Calculated properties

molybdenum disulfide, substitutional antimony on the sulfur site (Sb_S) in a sheet, 7.14% Sb
functional: PBEsol
net spin moment of the cell: 1 μB
largest spin moment on one atom: 0.116 μB

NbVN2 (space group P3m1), (11-20)-oriented surface, 6.2 Å film
functional: PBE
work function: 4.15 eV

thortveitite-type indium disilicate
functional: SevenNet-0 (machine-learned potential)
volume: 12.4 Å³ per atom
lab value: volume = 11.89 Å³/atom (300 K, diffraction)

Al2Cu (space group C2/m), (100) surface, 20.1 Å film
functional: LDA (VWN)
density of states within about 0.2 eV of the Fermi level: 0.337 states/eV per atom

copper indium oxide (space group P3m1), (11-20)-oriented surface, 7.0 Å film
functional: PBE+D3(BJ)
density of states within about 0.2 eV of the Fermi level: 0.644 states/eV per atom

ordered Ga0.4Al0.6P0.2Sb0.8 (space group R3m)
functional: r2SCAN
theoretical band gap: 0.37 eV

BaSrF2Cl2 (space group Imma)
functional: PBE
volume: 22.3 Å³ per atom

In2AlN3 (space group P3m1), neutral missing aluminum atom (v_Al), 24-atom cell
functional: PBE
net spin moment of the cell: 3 μB
largest spin moment on one atom: 0.891 μB

GaS, Sb substituting for S in a sheet, 1 in 18
functional: PBE
remark: doubtful
electron affinity: 5.81 eV

CsLi2Cl3 (space group Cmcm), Cd substituting for Li, 1 in 8
functional: PBEsol
lattice constant a: 9.508 Å
lattice constant b: 12.10 Å
lattice constant c: 5.821 Å
mean distance from the doped site to its 4 nearest neighbours: 2.734 Å
change in volume per atom: 6.739 %

Zn3Si2GeN6 (space group P31m), (10-10)-oriented surface, 14.0 Å film
functional: PBE
mean distance to the nearest neighbour: 1.798 Å
distance between the film's outermost nuclei: 13.05 Å
shortest distance between two atoms: 1.641 Å

ordered Ge0.75Si0.25 (space group Imm2)
functional: GFN1-xTB (tight binding)
theoretical gap between filled and empty levels: 0.000 eV

ordered Ga0.6Al0.2In0.2As0.2Sb0.8 (space group Cm)
functional: r2SCAN
volume: 28.7 Å³ per atom

ordered Sn0.5Si0.5O2 (space group Cmmm)
functional: r2SCAN
bulk modulus: 260 GPa

MgGeBr6, substitutional tin on the germanium site (Sn_Ge) in a sheet, 1 in 4
functional: revPBE
electron affinity: 5.67 eV

ordered CdSi0.5Ge0.5As2 (space group I-4)
functional: PBE
formation energy: -0.12 eV per atom